Simulation summary

crystal	space group	case	method	remark	result	lab value
Zn3CrN4	Pmn21	-	hybrid DFT (HSE06)	-	highest principal lattice thermal conductivity at room temperature from the Peierls–Boltzmann equation with the HSE06 hybrid functional 28.50 W/m-K	-
Pt₂GeP₂S	#4	temperature: 300	hybrid DFT (HSE06)	-	highest principal lattice thermal conductivity at room temperature from the Peierls–Boltzmann equation with the HSE06 hybrid functional 46.44 W/m-K; average isotopically pure lattice thermal conductivity at room temperature (BTE, HSE06) 47.30 W/m-K; four-phonon scattering fraction for heat-carrying phonons at room temperature (BTE, HSE06) 2.7 %; phonon MFP at 50% of cumulative κL at room temperature from the HSE06 Boltzmann transport equation 265.1 nm; aa component of the lattice thermal conductivity tensor at room temperature (phonon Boltzmann equation, DFT-HSE06) 44.64 W/m-K; HSE06 phonon thermal conductivity in the b direction at room temperature from Boltzmann transport theory 46.44 W/m-K	-
TbY₃O₆	#206	temperature: 300	hybrid DFT (HSE06)	-	highest principal lattice thermal conductivity at room temperature from the Peierls–Boltzmann equation with the HSE06 hybrid functional 10.28 W/m-K; average isotopically pure lattice thermal conductivity at room temperature (BTE, HSE06) 10.34 W/m-K; four-phonon scattering fraction for heat-carrying phonons at room temperature (BTE, HSE06) 2.0 %; phonon MFP at 50% of cumulative κL at room temperature from the HSE06 Boltzmann transport equation 130.0 nm; aa component of the lattice thermal conductivity tensor at room temperature (phonon Boltzmann equation, DFT-HSE06) 10.28 W/m-K; HSE06 phonon thermal conductivity in the b direction at room temperature from Boltzmann transport theory 10.28 W/m-K	-
ferroelectric LiNbO₃	#161	temperature: 300	hybrid DFT (HSE06)	-	highest principal lattice thermal conductivity at room temperature from the Peierls–Boltzmann equation with the HSE06 hybrid functional 4.95 W/m-K; average isotopically pure lattice thermal conductivity at room temperature (BTE, HSE06) 4.04 W/m-K; four-phonon scattering fraction for heat-carrying phonons at room temperature (BTE, HSE06) 8.0 %; phonon MFP at 50% of cumulative κL at room temperature from the HSE06 Boltzmann transport equation 10.6 nm; aa component of the lattice thermal conductivity tensor at room temperature (phonon Boltzmann equation, DFT-HSE06) 3.57 W/m-K; HSE06 phonon thermal conductivity in the b direction at room temperature from Boltzmann transport theory 3.57 W/m-K	thermal conductivity = 4.5 W/(m K) (single crystal, in the basal plane, 300 K)
ilmenite-type CaSnO₃	-	temperature: 300	hybrid DFT (HSE06)	-	highest principal lattice thermal conductivity at room temperature from the Peierls–Boltzmann equation with the HSE06 hybrid functional 12.78 W/m-K; average isotopically pure lattice thermal conductivity at room temperature (BTE, HSE06) 11.60 W/m-K; four-phonon scattering fraction for heat-carrying phonons at room temperature (BTE, HSE06) 3.7 %; phonon MFP at 50% of cumulative κL at room temperature from the HSE06 Boltzmann transport equation 63.6 nm; aa component of the lattice thermal conductivity tensor at room temperature (phonon Boltzmann equation, DFT-HSE06) 12.78 W/m-K; HSE06 phonon thermal conductivity in the b direction at room temperature from Boltzmann transport theory 12.78 W/m-K	CaSnO3 (Pnma): thermal conductivity = 0.0333 W/(cm K) (ceramic, 338.6 K, sample density 5.08 g/cm3, water absorption 0.57%, longitudinal heat flow)
Mg₃VO₄	#65	temperature: 300, grain: 20	hybrid DFT (HSE06)	without scattering by spins	highest principal lattice thermal conductivity at room temperature from the Peierls–Boltzmann equation with the HSE06 hybrid functional 33.86 W/m-K; average isotopically pure lattice thermal conductivity at room temperature (BTE, HSE06) 31.68 W/m-K; aa component of the lattice thermal conductivity tensor at room temperature (phonon Boltzmann equation, DFT-HSE06) 26.79 W/m-K; HSE06 phonon thermal conductivity in the b direction at room temperature from Boltzmann transport theory 29.68 W/m-K; HSE06 lattice thermal conductivity κ_lat in the c direction at room temperature from the phonon Boltzmann equation 33.86 W/m-K	-
Li₅AgTa₂Te₈	#119	temperature: 300	hybrid DFT (HSE06)	-	highest principal lattice thermal conductivity at room temperature from the Peierls–Boltzmann equation with the HSE06 hybrid functional 1.17 W/m-K; average isotopically pure lattice thermal conductivity at room temperature (BTE, HSE06) 1.08 W/m-K; 4-phonon to total scattering rate ratio τ_4ph⁻¹/τ_tot⁻¹ for heat-carrying modes at room temperature (HSE06) 36 %; phonon MFP at 50% of cumulative κL at room temperature from the HSE06 Boltzmann transport equation 49.9 nm; aa component of the lattice thermal conductivity tensor at room temperature (phonon Boltzmann equation, DFT-HSE06) 1.03 W/m-K; HSE06 phonon thermal conductivity in the b direction at room temperature from Boltzmann transport theory 1.03 W/m-K	-
Ni₂O₃	#12	temperature: 300	hybrid DFT (HSE06)	without scattering by spins	highest principal lattice thermal conductivity at room temperature from the Peierls–Boltzmann equation with the HSE06 hybrid functional 40.88 W/m-K; average isotopically pure lattice thermal conductivity at room temperature (BTE, HSE06) 24.30 W/m-K; aa component of the lattice thermal conductivity tensor at room temperature (phonon Boltzmann equation, DFT-HSE06) 14.67 W/m-K; HSE06 phonon thermal conductivity in the b direction at room temperature from Boltzmann transport theory 40.88 W/m-K; HSE06 lattice thermal conductivity κ_lat in the c direction at room temperature from the phonon Boltzmann equation 11.30 W/m-K	-
TbCuS₂	#14	-	hybrid DFT (HSE06)	-	highest principal lattice thermal conductivity at room temperature from the Peierls–Boltzmann equation with the HSE06 hybrid functional 2.15 W/m-K	-
KGa5SnAsP5	P3m1	temperature: 300	hybrid DFT (HSE06)	-	highest principal lattice thermal conductivity at room temperature from the Peierls–Boltzmann equation with the HSE06 hybrid functional 15.57 W/m-K; average isotopically pure lattice thermal conductivity at room temperature (BTE, HSE06) 11.44 W/m-K; four-phonon scattering fraction for heat-carrying phonons at room temperature (BTE, HSE06) 12.1 %; phonon MFP at 50% of cumulative κL at room temperature from the HSE06 Boltzmann transport equation 54.4 nm; aa component of the lattice thermal conductivity tensor at room temperature (phonon Boltzmann equation, DFT-HSE06) 15.57 W/m-K; HSE06 phonon thermal conductivity in the b direction at room temperature from Boltzmann transport theory 15.57 W/m-K	-
CaSiTeO6	P21/c	-	hybrid DFT (HSE06)	-	highest principal lattice thermal conductivity at room temperature from the Peierls–Boltzmann equation with the HSE06 hybrid functional 3.08 W/m-K	-
InGaAl₂N₄	#115	temperature: 300	hybrid DFT (HSE06)	-	highest principal lattice thermal conductivity at room temperature from the Peierls–Boltzmann equation with the HSE06 hybrid functional 119.97 W/m-K; average isotopically pure lattice thermal conductivity at room temperature (BTE, HSE06) 99.54 W/m-K; four-phonon scattering fraction for heat-carrying phonons at room temperature (BTE, HSE06) 3.0 %; phonon MFP at 50% of cumulative κL at room temperature from the HSE06 Boltzmann transport equation 174.1 nm; aa component of the lattice thermal conductivity tensor at room temperature (phonon Boltzmann equation, DFT-HSE06) 119.97 W/m-K; HSE06 phonon thermal conductivity in the b direction at room temperature from Boltzmann transport theory 119.97 W/m-K	-
AlRhO₃	#12	-	hybrid DFT (HSE06)	-	highest principal lattice thermal conductivity at room temperature from the Peierls–Boltzmann equation with the HSE06 hybrid functional 108.28 W/m-K	-
BeNiO₂	#156	temperature: 300, grain: 20	hybrid DFT (HSE06)	without scattering by spins	highest principal lattice thermal conductivity at room temperature from the Peierls–Boltzmann equation with the HSE06 hybrid functional 13.59 W/m-K; average isotopically pure lattice thermal conductivity at room temperature (BTE, HSE06) 13.40 W/m-K; aa component of the lattice thermal conductivity tensor at room temperature (phonon Boltzmann equation, DFT-HSE06) 13.59 W/m-K; HSE06 phonon thermal conductivity in the b direction at room temperature from Boltzmann transport theory 13.59 W/m-K; HSE06 lattice thermal conductivity κ_lat in the c direction at room temperature from the phonon Boltzmann equation 11.90 W/m-K	-
VO₂	#87	temperature: 300	hybrid DFT (HSE06)	without scattering by spins	highest principal lattice thermal conductivity at room temperature from the Peierls–Boltzmann equation with the HSE06 hybrid functional 18.53 W/m-K; average isotopically pure lattice thermal conductivity at room temperature (BTE, HSE06) 12.00 W/m-K; aa component of the lattice thermal conductivity tensor at room temperature (phonon Boltzmann equation, DFT-HSE06) 8.72 W/m-K; HSE06 phonon thermal conductivity in the b direction at room temperature from Boltzmann transport theory 8.72 W/m-K; HSE06 lattice thermal conductivity κ_lat in the c direction at room temperature from the phonon Boltzmann equation 18.53 W/m-K	VO2 (P21/c): thermal conductivity = 3.5 W/(m K) (polycrystal, 99% dense, 295 K, laser flash)
AlSbO₄	#65	temperature: 300	hybrid DFT (HSE06)	-	highest principal lattice thermal conductivity at room temperature from the Peierls–Boltzmann equation with the HSE06 hybrid functional 58.40 W/m-K; average isotopically pure lattice thermal conductivity at room temperature (BTE, HSE06) 43.81 W/m-K; four-phonon scattering fraction for heat-carrying phonons at room temperature (BTE, HSE06) 2.4 %; phonon MFP at 50% of cumulative κL at room temperature from the HSE06 Boltzmann transport equation 71.1 nm; aa component of the lattice thermal conductivity tensor at room temperature (phonon Boltzmann equation, DFT-HSE06) 26.16 W/m-K; HSE06 phonon thermal conductivity in the b direction at room temperature from Boltzmann transport theory 45.50 W/m-K	-
NbBO₄	#141	temperature: 300	hybrid DFT (HSE06)	-	highest principal lattice thermal conductivity at room temperature from the Peierls–Boltzmann equation with the HSE06 hybrid functional 49.71 W/m-K; average isotopically pure lattice thermal conductivity at room temperature (BTE, HSE06) 40.79 W/m-K; four-phonon scattering fraction for heat-carrying phonons at room temperature (BTE, HSE06) 2.3 %; phonon MFP at 50% of cumulative κL at room temperature from the HSE06 Boltzmann transport equation 110.7 nm; aa component of the lattice thermal conductivity tensor at room temperature (phonon Boltzmann equation, DFT-HSE06) 36.04 W/m-K; HSE06 phonon thermal conductivity in the b direction at room temperature from Boltzmann transport theory 36.04 W/m-K	-
Te2O5	P21/c	-	hybrid DFT (HSE06)	-	highest principal lattice thermal conductivity at room temperature from the Peierls–Boltzmann equation with the HSE06 hybrid functional 7.77 W/m-K	-
CaNiCo₂O₆	#8	temperature: 300	hybrid DFT (HSE06)	-	highest principal lattice thermal conductivity at room temperature from the Peierls–Boltzmann equation with the HSE06 hybrid functional 56.28 W/m-K; average isotopically pure lattice thermal conductivity at room temperature (BTE, HSE06) 40.87 W/m-K; four-phonon scattering fraction for heat-carrying phonons at room temperature (BTE, HSE06) 5.0 %; phonon MFP at 50% of cumulative κL at room temperature from the HSE06 Boltzmann transport equation 54.7 nm; aa component of the lattice thermal conductivity tensor at room temperature (phonon Boltzmann equation, DFT-HSE06) 56.28 W/m-K; HSE06 phonon thermal conductivity in the b direction at room temperature from Boltzmann transport theory 51.89 W/m-K	-
Be₂NiO₃	#131	temperature: 300	hybrid DFT (HSE06)	-	highest principal lattice thermal conductivity at room temperature from the Peierls–Boltzmann equation with the HSE06 hybrid functional 167.51 W/m-K; average isotopically pure lattice thermal conductivity at room temperature (BTE, HSE06) 142.15 W/m-K; four-phonon scattering fraction for heat-carrying phonons at room temperature (BTE, HSE06) 2.5 %; phonon MFP at 50% of cumulative κL at room temperature from the HSE06 Boltzmann transport equation 85.1 nm; aa component of the lattice thermal conductivity tensor at room temperature (phonon Boltzmann equation, DFT-HSE06) 167.51 W/m-K; HSE06 phonon thermal conductivity in the b direction at room temperature from Boltzmann transport theory 167.51 W/m-K	-
PrVO4	P21/c	temperature: 300	hybrid DFT (HSE06)	-	highest principal lattice thermal conductivity at room temperature from the Peierls–Boltzmann equation with the HSE06 hybrid functional 2.28 W/m-K; average isotopically pure lattice thermal conductivity at room temperature (BTE, HSE06) 2.10 W/m-K; four-phonon scattering fraction for heat-carrying phonons at room temperature (BTE, HSE06) 9.8 %; phonon MFP at 50% of cumulative κL at room temperature from the HSE06 Boltzmann transport equation 9.5 nm; aa component of the lattice thermal conductivity tensor at room temperature (phonon Boltzmann equation, DFT-HSE06) 1.86 W/m-K; HSE06 phonon thermal conductivity in the b direction at room temperature from Boltzmann transport theory 2.17 W/m-K	-
Mg₇CrS₈	#139	temperature: 300	hybrid DFT (HSE06)	without scattering by spins, k-mesh untested	highest principal lattice thermal conductivity at room temperature from the Peierls–Boltzmann equation with the HSE06 hybrid functional 8.34 W/m-K; average isotopically pure lattice thermal conductivity at room temperature (BTE, HSE06) 8.01 W/m-K; aa component of the lattice thermal conductivity tensor at room temperature (phonon Boltzmann equation, DFT-HSE06) 8.34 W/m-K; HSE06 phonon thermal conductivity in the b direction at room temperature from Boltzmann transport theory 8.34 W/m-K; HSE06 lattice thermal conductivity κ_lat in the c direction at room temperature from the phonon Boltzmann equation 7.01 W/m-K	-
PtSn2O6	P42/mnm	temperature: 300	hybrid DFT (HSE06)	-	highest principal lattice thermal conductivity at room temperature from the Peierls–Boltzmann equation with the HSE06 hybrid functional 54.20 W/m-K; average isotopically pure lattice thermal conductivity at room temperature (BTE, HSE06) 43.21 W/m-K; four-phonon scattering fraction for heat-carrying phonons at room temperature (BTE, HSE06) 4.3 %; phonon MFP at 50% of cumulative κL at room temperature from the HSE06 Boltzmann transport equation 117.4 nm; aa component of the lattice thermal conductivity tensor at room temperature (phonon Boltzmann equation, DFT-HSE06) 34.81 W/m-K; HSE06 phonon thermal conductivity in the b direction at room temperature from Boltzmann transport theory 34.81 W/m-K	-
NaCuO₂	#63	temperature: 300	hybrid DFT (HSE06)	-	highest principal lattice thermal conductivity at room temperature from the Peierls–Boltzmann equation with the HSE06 hybrid functional 35.30 W/m-K; average isotopically pure lattice thermal conductivity at room temperature (BTE, HSE06) 14.86 W/m-K; four-phonon scattering fraction for heat-carrying phonons at room temperature (BTE, HSE06) 17.2 %; phonon MFP at 50% of cumulative κL at room temperature from the HSE06 Boltzmann transport equation 13.1 nm; aa component of the lattice thermal conductivity tensor at room temperature (phonon Boltzmann equation, DFT-HSE06) 35.30 W/m-K; HSE06 phonon thermal conductivity in the b direction at room temperature from Boltzmann transport theory 4.10 W/m-K	-